{"compound": "Zr2Hf2CN", "space_group": "Cmmm", "method": "DFT-PBEsol", "electronic DOS in a window of about ±0.2 eV centered on the Fermi energy [states/eV per atom]": 0.559, "polycrystalline shear modulus in the Voigt-Reuss-Hill approximation [GPa]": 103.6, "Young's modulus (Voigt–Reuss–Hill average) [GPa]": 262.2, "Drude plasma energy ħω_p averaged over directions [eV]": 3.987, "product of resistivity and electron mean free path, averaged over directions [10⁻¹⁶ Ω m²]": 13.34, "Hill-averaged Poisson ratio": 0.266}
{"compound": "ZrNbTa2Ge2", "space_group": "P4mm", "method": "PET-OMAD-S (machine-learned potential)", "remark": "without LO-TO splitting", "highest optical phonon frequency at Γ [cm⁻¹]": 255}
{"compound": "BiCs4Sb3N4", "space_group": "Cm", "method": "PET-OMAD-S (machine-learned potential)", "volume [Å^3/atom]": 37.7}
{"compound": "BeBaSbH", "space_group": "P3m1", "method": "DFT (LDA)", "harmonic mean of the directional hole effective masses [m₀]": 1.161}
{"compound": "Al2PtTa", "space_group": "Cmmm", "method": "DFT-HSE06", "electronic DOS in a window of about ±0.4 eV centered on the Fermi energy [states/eV per atom]": 0.360, "max. Γ phonon freq. (computed cell) [cm⁻¹]": 346.6}
{"compound": "PtVTe4", "space_group": "P-3m1", "method": "DFT-PBEsol", "total magnetic moment per atom [Bohr magnetons per atom]": 0.27}
{"compound": "ordered In0.5Ga0.5P", "space_group": "R3m", "method": "DFT-PBEsol", "lowest zone-centre optic mode frequency (negative when imaginary) [cm⁻¹]": 45.68}
{"compound": "SnSrNa2Te4", "space_group": "I-42m", "method": "DFT-r2SCAN", "volume [Å^3/atom]": 32.7}
{"compound": "CoNbTiSi2", "space_group": "I-4m2", "system": "P = 7.5 GPa", "method": "WC", "total magnetic moment per atom [Bohr magnetons per atom]": 0.34}
{"compound": "Ba2SrWO6", "space_group": "C2/m", "method": "DFT-PBEsol", "remark": "without LO-TO splitting", "highest optical phonon frequency at Γ [cm⁻¹]": 797}
{"compound": "Hg7S5Te2", "space_group": "R3m", "method": "PET-MAD-S 1.6 (machine-learned potential)", "volume [Å^3/atom]": 28.6}
{"compound": "BiSr2Sb2", "space_group": "Immm", "system": "lattice parameters set to Ba2BiSb2 values", "method": "AM05+U", "electronic DOS in a window of about ±0.2 eV centered on the Fermi energy [states/eV per atom]": 0.442}
{"compound": "m-lanthanum niobate", "system": "+1% equibiaxial strain in (010)", "method": "PET-OMAD-S (machine-learned potential)", "volume [Å^3/atom]": 14.1, "lab value": "unstrained LaNbO4 (C2/c): volume = 13.95 Å³/atom (diffraction)"}
{"compound": "ordered Al0.5In0.5O", "space_group": "I4mm", "system": "uniaxial strain ε = +1% along [110]", "method": "DD-r2SCANH", "calculated energy gap [eV]": 4.24}
{"compound": "Li4RbCsAsP", "space_group": "Pmm2", "method": "DD-r2SCANH", "calculated energy gap [eV]": 1.94}
{"compound": "Hf5Cd", "space_group": "P4/mmm", "method": "optB88-vdW", "electronic DOS in a window of about ±0.4 eV centered on the Fermi energy [states/eV per atom]": 1.148}
{"compound": "LaZn5P", "space_group": "P4/mmm", "method": "DFT-HSE06", "lowest zone-centre optic mode frequency (negative when imaginary) [cm⁻¹]": -97.90}
{"compound": "V3TaRu2", "space_group": "P4/mmm", "method": "DFT-PBEsol", "volume [Å^3/atom]": 13.8}
{"compound": "Y2Cs2S3Te", "space_group": "P3m1", "system": "-4.5% equibiaxial strain in (0001)", "method": "DFT-HSE06", "calculated min. direct gap [eV]": 1.750}
{"compound": "AlZn3Sc2", "space_group": "Cm", "method": "DFT (LDA)", "remark": "doubtful: it includes the strain energy of another functional's geometry", "enthalpy of formation [eV per atom]": -0.42}
{"compound": "Al2TiSr3O9", "space_group": "P-3m1", "system": "-0.5% equibiaxial strain in (0001)", "method": "vdW-DF-cx", "electronic DOS in a window of about ±0.4 eV centered on the Fermi energy [states/eV per atom]": 0.559}
{"compound": "Ga2BN2P", "space_group": "Imm2", "system": "uniaxial strain ε = +2% along [001]", "method": "DFT-r2SCAN", "a [Å]": 3.191, "b-axis lattice constant [Å]": 9.262, "c-axis length [Å]": 4.766, "density [g/cm3]": 4.933, "⟨d_NN⟩ [Å]": 1.793, "minimum first-shell distance around P [Å]": 1.995}
{"compound": "MoTiV2S8", "space_group": "Pmm2", "method": "HSE06+D3(BJ)", "electronic DOS in a window of about ±0.4 eV centered on the Fermi energy [states/eV per atom]": 0.145, "spin polarization P close to the Fermi level [%]": 20.90, "maximum local spin moment [μ_B]": 0.930}
{"compound": "Tl3TeBr", "space_group": "C2/m", "system": "lattice parameters set to Tl3TeCl values", "method": "PBEsol0", "calculated min. direct gap [eV]": 1.591}